Simulation summary

PtBi2 (space group Pnnm) | DFT-HSE06 (remark: doubtful: it includes the strain energy of another functional's geometry) | heat of formation: -0.34 eV atom⁻¹
LaPd5Al2 (space group I4/mmm) | DFT-HSE06 (remark: doubtful: it includes the strain energy of another functional's geometry) | heat of formation: -1.08 eV atom⁻¹
Al3C4Nb8Ru (space group Imm2, #44) | DFT-PBEsol | heat of formation: -0.53 eV atom⁻¹
AlLiMoOs (space group F-43m, #216) | DFT-HSE06 (remark: doubtful: it includes the strain energy of another functional's geometry) | heat of formation: -0.35 eV atom⁻¹
cubic Nb3Sn | SevenNet-l3i5 (machine-learned potential) | heat of formation: -0.17 eV atom⁻¹; vs experiment: NbSn0.3333 (alloy, Pm-3n): formation enthalpy = -21.59 kJ/mol (298 K, Knudsen effusion mass spectrometry at high temperature)
Pd8SnAs2 (space group P-1) | DFT-HSE06 (remark: doubtful: it includes the strain energy of another functional's geometry) | heat of formation: -0.60 eV atom⁻¹
BrCs2I3Sn (space group Immm, #71) | DFT-HSE06 | heat of formation: -1.35 eV atom⁻¹
CaGa2LaPd4 (space group P-6m2, #187) | r2SCAN+SOC (remark: doubtful: it includes the strain energy of another functional's geometry) | heat of formation: -0.81 eV atom⁻¹
La8As3NS3 (space group R-3m) | PET-OMat-S (machine-learned potential) | heat of formation: -1.65 eV atom⁻¹
MnFe4Co2 (space group R3m) | DFT-r2SCAN | heat of formation: 0.09 eV atom⁻¹
Al3V5 (space group I4/mmm, #139) | r2SCAN+D3(BJ)-ATM | heat of formation: -0.21 eV atom⁻¹
Ca2N2Zn (space group I4/mmm, #139) | SevenNet-l3i5 (machine-learned potential) | heat of formation: -0.74 eV atom⁻¹; vs experiment: formation enthalpy = -379 kJ/mol (298 K, calorimetry)